Computed values

compound, space group, system, functional, remark, result, experiment
TiNbSiGe, Pmmm, -, DFT-PBEsol, -, electronic DOS in a window of about ±0.2 eV centered on the Fermi energy 0.596 states/eV per atom; ⟨vF⟩ 4.641 10⁵ m/s, -
CoNiGeSi, P21, -, DFT-PBE, -, cell volume per atom 11.9 Å³ per atom, -
Mo4ZrRuN6, P3m1, "+2% uniaxial strain along [1-100], other dimensions held", SevenNet-0 (machine-learned potential), -, ΔE vs. the undeformed cell 1.435 meV per atom; uniaxial stress (tension positive) 5.611 GPa, -
CoMnF4, Cmm2, +1.6% uniaxial strain along [010], DFT-PBE, -, cell length a 6.839 Å; unit-cell parameter b 6.945 Å; c lattice constant 3.252 Å; ρ 4.082 g/cm³; ⟨dNN⟩ 2.066 Å; shortest Mn–neighbor distance in the first coordination shell 2.114 Å, -
InSb, -, -, MACE-MPA-0 (machine-learned potential), -, cell volume per atom 36.1 Å³ per atom, volume 33.98 Å³/atom (diffraction)
GeTeO4, Cmmm, -, DFT (LDA), -, CBM effective mass 0.88 m_0, -
InAlO3, R-3c, on the lattice of ScInO3, DFT-PBEsol, -, theoretical smallest direct gap 1.073 eV, -
Hf2Sn2SeS7, P1, +1.5% biaxial strain in the (001) plane, PW91, -, theoretical smallest direct gap 0.326 eV, -
Ni3CoSi8, Cmmm, +1.6% uniaxial strain along [010], DFT (r2SCAN), -, cell volume per atom 12.8 Å³ per atom, -
ZrNbN2, P-6m2, -, PET-OMat-S (machine-learned potential), -, formation energy from the elements -1.33 eV per atom, -
stannite-type SnHgCu2Se4, -, -, vdW-DF-C09, -, formation energy from the elements -0.19 eV per atom, -
chalcopyrite AgGaSe2, I-42d, -, DFT-PBEsol, without LO-TO splitting, top zone-centre optical mode 236 cm⁻¹, highest zone-centre phonon 252 cm⁻¹ (by infrared spectroscopy)
Al2LuScO6, P-3m1, at 5 GPa, DFT-PBEsol, -, cell length a 3.261 Å; c lattice constant 11.36 Å; ρ 5.870 g/cm³; ⟨dNN⟩ 1.903 Å, -
Si2GeO6, C222, -1% uniaxial strain along [100], DFT-PBEsol, -, ΔE vs. the undeformed cell 0.554 meV per atom; uniaxial stress (tension positive) -1.174 GPa, -
kagome FeGe, -, -, DFT (LDA), -, formation energy from the elements -0.15 eV per atom, -
Al2Ca, I4/mmm, -, PET-OMat-S (machine-learned potential), -, minimum optical phonon frequency ω_min at the Γ point (imaginary modes negative) 163.5 cm⁻¹, -